{"compound": "Mn2SbPSe6", "space_group": "R3", "method": "rVV10", "magnetic moment [μB per atom]": 0.8}
{"compound": "ZrTiSe2Te2", "space_group": "P2/m", "system": "neutral Zr vacancy, under -0.8% of biaxial strain in the (001) plane (on the ordered crystal's own axes), 24-atom cell, from the pure elements", "method": "LDA", "remark": "doubtful: it includes the strain energy of another functional's geometry", "formation energy [eV]": 4.8}
{"compound": "ZrSn3O8", "space_group": "R-3", "method": "rigid-ion Morse (force field)", "remark": "doubtful: the cell and its end members may not have kept one structure", "energy of mixing from SnO2 and ZrO2 in the Pa-3 structure [meV/atom]": -6.574}
{"compound": "aluminum arsenide", "method": "PBE", "longitudinal speed of sound in a polycrystal [km/s]": 5.792, "transverse speed of sound in a polycrystal [km/s]": 3.331, "elastic Debye temperature [K]": 384.2, "experiment": "longitudinal speed of sound = 5.7 km/s (approximate, derived from GaAs/AlAs superlattice line frequencies with elastic model, along growth axis, Raman folded acoustic phonons), Debye temperature = 417 K (cubic, 300 K)"}
{"compound": "tetragonal AuPt", "space_group": "P4/mmm", "method": "PW91", "volume [Å³ per atom]": 17}
{"compound": "InCu7O4", "space_group": "C2/m", "system": "N substituting for O (4-fold site), 1 in 12", "method": "PBE+D3(BJ)", "remark": "doubtful: it includes the strain energy of another functional's geometry", "substitution energy [eV]": 2.1}
{"compound": "triclinic Ti2ZrSi3O12", "space_group": "P1", "method": "PBEsol", "remark": "doubtful: it includes the strain energy of another functional's geometry", "formation energy [eV per atom]": -3.0}
{"compound": "tetragonal ordered InP0.5As0.5", "space_group": "P-4m2", "system": "neutral indium self-interstitial (In_i), 32-atom cell, from the pure elements", "method": "r2SCAN", "remark": "doubtful: it includes the strain energy of another functional's geometry", "formation energy [eV]": 3.0}
{"compound": "monoclinic GeSi2(100) slab", "space_group": "C2/m", "system": "17.5 Å film, hydrogen-capped", "method": "LDA", "electron affinity [eV]": 4.0}
{"compound": "monoclinic zirconia(001) slab", "space_group": "P2_1/c", "system": "10.4 Å film", "method": "PBE", "electron affinity [eV]": 3.4, "experiment": "ZrO2 (phase not stated): electron affinity = 2.07 eV"}
{"compound": "rhombohedral MnV3Ta2", "space_group": "R-3m", "method": "r2SCAN", "density of states within about 0.4 eV of the Fermi level [states/eV per atom]": 0.509}
{"compound": "monoclinic Bi3SbS2Te4", "space_group": "Cm", "method": "SevenNet-0+D3(BJ) (machine-learned potential)", "volume [Å³ per atom]": 30}
{"compound": "monoclinic Al6Sb5As", "space_group": "Pm", "method": "PBEsol", "lattice constant a [Å]": 7.460, "lattice constant b [Å]": 4.307, "lattice constant c [Å]": 10.53}
{"compound": "GaInAsSb", "space_group": "R3m", "system": "neutral In vacancy, 28-atom cell", "method": "HSE06", "net spin moment of the cell [μB]": 3, "largest spin moment on one atom [μB]": 0.293}
{"compound": "MnFeNi", "space_group": "P3m1", "system": "(11-20) surface, 6.1 Å film", "method": "PBE", "remark": "doubtful: it includes the strain energy of another functional's geometry", "surface energy [J/m²]": 2.9}
{"compound": "Al2SSe", "space_group": "P-6m2", "method": "PBE+D3(BJ)", "volume [Å³ per atom]": 23}
{"compound": "WC-type tungsten mononitride", "system": "oxygen substituting for nitrogen (O_N), under +0.8% of biaxial strain in the (0001) plane, 25% O", "method": "LAK", "density of states within about 0.4 eV of the Fermi level [states/eV per atom]": 0.421}
{"compound": "GeSi2C2Sn", "space_group": "P3m1", "method": "MACE-MPA-0 (machine-learned potential)", "bulk modulus [GPa]": 109}
{"compound": "scheelite thorium germanate(001) slab", "system": "11.5 Å film", "method": "r2SCAN+D3(BJ)-ATM", "ionization energy [eV]": 7.0}
{"compound": "ZrSnS4", "space_group": "P-3m1", "system": "Nb substituting for Zr, 16.7% Nb", "method": "PBE+D3(BJ)", "lattice constant a [Å]": 3.622, "lattice constant c [Å]": 23.02, "mean distance from the doped site to its 6 nearest neighbours [Å]": 2.496, "change in volume per atom [%]": -1.531}
{"compound": "Mo2SSe3", "space_group": "P-6m2", "system": "neutral Se vacancy (site 1 of 3), 36-atom cell", "method": "BLYP", "theoretical widest gap near the Fermi level [eV]": 0.274, "theoretical gap between filled and empty levels [eV]": 0.274}
{"compound": "Al2Ru", "system": "(10-10) film, about 15 Å thick ({211} on the underlying cubic axes), with Ge for the outermost Al", "method": "PBE", "work function [eV]": 4.5}
{"compound": "Nb5S8", "space_group": "C2/m", "system": "sheet, 2 layers", "method": "LDA", "work function [eV]": 6.1}
{"compound": "orthorhombic lead bromide", "space_group": "Pnma", "method": "r2SCAN+rVV10", "hole mass (harmonic mean over directions) [m_e]": 1.084}
{"compound": "tetragonal ordered Hf0.5Ti0.5O2", "space_group": "P4/nbm", "method": "PBE", "static dielectric constant": 33, "experiment": "Hf0.5Ti0.5O2 (alloy, Pbcn): static permittivity = 33 (293 K, dielectric measurement at 1 kHz)"}
{"compound": "tetragonal AlIn2As3", "space_group": "I-4m2", "system": "mercury substituting for aluminum (Hg_Al), 1 in 5", "method": "LDA", "remark": "doubtful: it includes the strain energy of another functional's geometry", "substitution energy [eV]": 1.6}
{"compound": "monoclinic In2AlSc9N12", "space_group": "C2/m", "method": "PET-OMat-S+D3(BJ) (machine-learned potential)", "shear modulus (Hill average) [GPa]": 137.4, "Young's modulus (Hill average) [GPa]": 337.6, "highest zone-centre vibration of the computed cell [cm⁻¹]": 664.9, "energy of mixing from Sc3InN4 and Sc3AlN4 in the R-3m structure [meV/atom]": 11.28}
{"compound": "trigonal ordered GaTe0.5Se0.5", "space_group": "P3m1", "system": "sheet, 2 layers", "method": "PBE+D3(BJ)", "mean distance to the nearest neighbour [Å]": 2.514, "height between the outermost atoms [Å]": 12.98, "mean spacing of the layers [Å]": 8.082}
{"compound": "CdSbSe3", "system": "neutral Se vacancy in a sheet, 30-atom cell", "method": "PBE", "remark": "doubtful", "electron affinity [eV]": 4.8}
{"compound": "BN", "space_group": "P-6m2", "system": "sheet, 1 layer", "method": "r2SCAN+rVV10", "cleavage energy [J/m²]": 0.4}
{"compound": "rutile tin dioxide", "system": "neutral tin vacancy (V_Sn), 24-atom cell", "method": "PBEsol", "mean outward shift of the defect site's first shell of neighbours [Å]": 0.086, "largest shift of a host atom [Å]": 0.099}
{"compound": "Ga4As3P", "space_group": "P-43m", "method": "MACE-MPA-0 (machine-learned potential)", "transverse speed of sound in a polycrystal [km/s]": 2.816, "elastic Debye temperature [K]": 328.6}